Calculated properties

We ran r²SCAN on ScAu2Si2 in I4/mmm and found that its density is 9.36 g/cm³, its energy above competing phases is 126 meV/atom, its cohesive energy is 4.44 eV/atom and its states at Fermi level is 0.25 per eV per atom.

When CaMgP2 in R-3m, #166 is calculated with r²SCAN (remark: the magnetic order is undecided), the largest atomic moment is 0.21 μB, the magnetisation is 0.00 T, the size of the spin polarisation at Fermi level is 0.0 % and the lead of parallel spins over the best other order is -3 meV per magnetic atom.

When Ba2Cd3Sb4 in C222 is calculated with r²SCAN, the formation energy is -0.62 eV per atom.

We ran GGA-PBEsol on PaRhSn in F-43m, #216 and found that its density is 10.89 g/cm³.

When Mg2IrH3 in Cmc2_1, #36 is calculated with r2SCAN+rVV10, the volume is 11.3 Å³ per atom.

We ran r2SCAN, of the electrons alone on BaCaMg4Bi4 in P2/m and found that its refractive index is 3.275 and its birefringence is 0.025.

We ran PBEsol, fully quasi-harmonic on PrB6 in Pm-3m and found that its mean linear thermal expansion at 300 K in the full quasi-harmonic approximation by PBEsol is 6.8 10⁻⁶/K. Experimentally, PrB6 (Pm-3m) has a linear thermal expansion coefficient of 7.5 10⁻⁶/K (CaB6 type).

We ran DFT-LDA on AuZnGe in F-43m and found that its density is 10.35 g/cm³ and its states at Fermi level is 0.27 per eV per atom.

We ran r2SCAN+rVV10 on CaNbO2N in Cc, #9 and found that its density is 4.73 g/cm³ and its cohesive energy is 6.47 eV/atom.

We ran r²SCAN on rutile-type ZrO2 and found that its formation energy is -3.69 eV per atom. In the lab, ZrO2 (monoclinic, P21/c) shows a formation enthalpy of -259 kcal/mol, or -3.74 eV/atom (298 K).

We ran r²SCAN on NaAg3O2 in Ibam and found that its mean lattice thermal conductivity with one isotope of each element at 300 K by the Boltzmann equation in r2SCAN is 2.20 W/(m K) and its share of the heat-carrying phonons' scattering that is by four-phonon collisions at 300 K by the Boltzmann equation in r2SCAN is 27 %.

We ran full matrix elements in PBEsol, on HSE06's bands on Ca4CdO5 in I4/m, #87 (carriers: electrons) and found that its electron mobility from full matrix elements is 120 cm²/(V s).

When Pd3Hg2O2 in R-3m, #166 is calculated with GGA-PBEsol, the phonon-limited resistivity at 300 K is 19.9 μΩ cm.

We ran r²SCAN on Li5TaO5 in C2/m and found that its electronic permittivity by r2SCAN is 3.39.

We ran r2SCAN+rVV10 on BiSI in P3m1, #156 and found that its volume is 32.7 Å³ per atom. In experiments on BiSI (Pnma), the volume is 29.62 Å³/atom (diffraction).

We ran r²SCAN on PbS in C2/m, #12 and found that its magnetic moment is 0.00 μB per atom.

When Rb2Pd3Se4 in Fddd, #70 is calculated with HSE, the computed least direct gap is 1.84 eV.

We ran r2SCAN+rVV10 on Sr3As11P3 in P1, #1 (remark: without LO-TO splitting) and found that its highest zone-center phonon is 368 cm⁻¹.

When Y2CdZn2Si in P3m1 is calculated with r²SCAN, the volume is 20.9 Å³ per atom.

When ZrV2O7 in R-3m, #166 is calculated with r²SCAN, the formation energy is -2.89 eV per atom.

We ran r2SCAN+rVV10 on Sr3GaN3 in P6_3/m, #176 and found that its electron effective mass is 0.24 electron masses.

When Li3NbO4 in P2/c, #13 (nonmagnetic calculation) is calculated with r2SCAN+U, the computed band gap is 4.40 eV.

We ran r2SCAN+rVV10 on CrSiTe3 in R-3, #148 and found that its electron effective mass is 0.46 electron masses.

We ran GGA-PBEsol on Ba3PdN in Cmcm, #63 and found that its formation energy is -0.43 eV per atom.